Benchmark for Na2SrP4O12 (P4/nbm)

Volume
- calculated, r2SCAN: 12.74 Å³/atom
- measured: 12.74 Å³/atom (diffraction)